Simulation summary

1. WPdNi4 [F-43m]: HISS volume per atom 11.5 A^3/atom
2. trigonal AgTl₂GaF₆ [P3̄m1]: r2SCAN volume per atom 18.3 A^3/atom
3. hexagonal WMo₃S₈ [P6̄m2]: HSE06+D3(BJ) volume per atom 16.7 A^3/atom
4. anti-CdCl2-type Y₂C: optB88-vdW volume per atom 22.7 A^3/atom; vs experimental value: volume = 22.71 Å³/atom (diffraction)
5. trigonal In₄NAs₃ [P3m1], pressurized to 3 GPa: HSE06 volume per atom 24.0 A^3/atom
6. α-PbO2-type GeO₂ [Pbcn], +1.5% (001) biaxial strain: PBEsol volume per atom 9.4 A^3/atom; vs experimental value: unstrained GeO2 (P42/mnm): volume = 9.22 Å³/atom (diffraction)
7. trigonal Rh₃CuGa₂ [P3̄m1]: r2SCAN volume per atom 13.2 A^3/atom
8. stannite CuMn₂InSe₄, -0.75% (001) biaxial strain: r2SCAN volume per atom 24.6 A^3/atom
9. tetragonal Rh₂MnAl [P4/mmm]: HSE06 volume per atom 13.7 A^3/atom
10. rhombohedral HfSiCSn [R3m]: HSE06 volume per atom 18.7 A^3/atom
11. tetragonal Cu₄Si [I4/m]: PBEsol volume per atom 11.5 A^3/atom
12. cubic Pt₃Rh [Pm3̄m], pressurized to 4 GPa: HSE12s+SOC volume per atom 14.4 A^3/atom